Calculated properties

Formula; Space group; Case; Theory; Mean atomic volume [Å³ per atom]; experiment
Au7 Ga2 In2; C2/m; -; DFT-HSE06; 20.0; -
Ba2 Sn1 Zn1; Imm2; -; DFT-PBEsol; 31.9; -
C2 F6 S1; P21/m; -; rev-vdW-DF2; 13.5; -
K1 Rh1 S2; R3m; -; BEEF-vdW; 20.9; -
C6H18AlCl3N2; Pnma; -1% [100] uniaxial strain; r2SCAN+D4; 9.9; unstrained C6H18AlCl3N2 (Pnma): volume 10.38 Å³/atom (203 K, diffraction)
PbO2; I41/amd; +1% biaxial strain in the (100) plane; WC; 17.2; unstrained PbO2 (P42/mnm): volume 13.88 Å³/atom (diffraction)
Co5 Ge2 Ni2 Si2; P3m1; +2% [11-20] uniaxial strain; DFT-PBEsol; 11.4; -
La2 O6 Sc1 Y1; P-6m2; -; SOGGA; 19.2; -
In3 K2; I4/mmm; -; DFT-PBEsol; 35.1; -
CsCl-type VRu; -; -1.2% [111] uniaxial strain; mBEEF; 13.2; unstrained VRu (Pm-3m): volume 13.50 Å³/atom (diffraction)
Ni1 Rh5; P-3m1; -; optPBE-vdW; 13.7; -
Cs2 Ge1 Se4 Zn1; P4/nbm; -; SevenNet-0 (machine-learned potential); 32.8; -
Co4 La3 Lu1 Sn2; Amm2; P = 4.5 GPa; DFT-PBEsol; 19.2; -
Nb1 Pb1 S3; Pm-3m; -; LDA+SOC; 21.7; -
Mg1 S1 Se2 Zn2; P3m1; -; PET-OMat-S (machine-learned potential); 19.1; -
Al1 Mo1 Ni1 Ta1; F-43m; -0.75% [001] uniaxial strain; vdW-DF-C09; 14.5; -
ordered Hf0.25Zr0.5Ti0.25O2; C222; -; MACE-MPA-0 (machine-learned potential); 14.0; -
Al2 Ti1; I41/amd; -; SOGGA; 15.5; Al2 Ti1 (Cmmm): volume 16.09 Å³/atom (diffraction)
Cr2 Ta5; R-3m; -; PET-OMat-S (machine-learned potential); 16.4; -
Bi2 Ca4 O1; I4/mmm; -; MACE-MPA-0 (machine-learned potential); 27.4; -
Mn1 Ni6 Sn1; P4/mmm; -; DFT-PBEsol; 11.6; -
La1 O3 Ti1; Imma; -; HSEsol; 11.8; La1 O3 Ti1 (Pm-3m): volume 12.05 Å³/atom (diffraction)
Co2 Fe1 Pt3; Cm; -; DFT-HSE06; 14.0; -
ordered V3Sn0.5Si0.5; Pm-3; -; DFT-HSE06; 13.7; -
C40 CrSi2; P6222; -; DFT-r2SCAN; 11.6; volume 12.02 Å³/atom (diffraction)
Li2 Mg1 Si1; F-43m; -; PBEsol0; 15.7; -
Cu1 In1 S4 Sn1; Imma; -; MACE-MPA-0 (machine-learned potential); 21.3; -
C6 Cr3 Ti2 W1; C2/m; -; SevenNet-0 (machine-learned potential); 9.4; -
KBrI6; R-3m; -; DFT-PBEsol; 46.2; -
Cu5 Ni4 Ti1; P4/mmm; -; DFT-PBEsol; 11.4; -
Ag1 Al2 Co1; Fm-3m; -; AM05; 13.5; -
ordered ZnS0.5Se0.25Te0.25; Fmm2; -; DFT-r2SCAN; 22.4; -